Calculated properties

compound, space group, functional, gap slope with pressure [meV/GPa], computed gap slope with log volume [eV], computed least direct gap slope with log volume [eV], hydrostatic bulk modulus [GPa], lab value
GaNbF6, #148, r2SCAN, -299, 2.41, 2.41, 8.1, -
RbK2BiBr6, #146, r2SCAN+rVV10, 58.0, -0.77, -0.64, 13.2, -
scheelite-type LuVO4, I41/a, r2SCAN, 2.1, -0.34, -0.34, 165, "LuVO4 (I41/amd): pressure slope of the gap = 18.9 meV/GPa (by optical absorption, on a single crystal), bulk modulus = 147 GPa (powder, high-pressure X-ray diffraction in methanol-ethanol)"
In2GaAs3, #119, r2SCAN+rVV10, 90.8, -5.83, -5.83, 64.1, -
gamma-Na2ZrF6, -, r2SCAN, 11.7, -0.54, -0.53, 45.9, -
Ba4SrTe5, #166, r2SCAN+rVV10, -61.3, 2.03, 1.99, 33.1, -
LiTaO3, #63, r2SCAN, 15.6, -2.29, -2.37, 147, "LiTaO3 (trigonal, R3c): bulk modulus = 126.36 GPa (298 K, Hill average of measured adiabatic single-crystal elastic constants)"
AgTiPS5, #2, r2SCAN+rVV10, -46.3, 0.87, 0.72, 18.9, -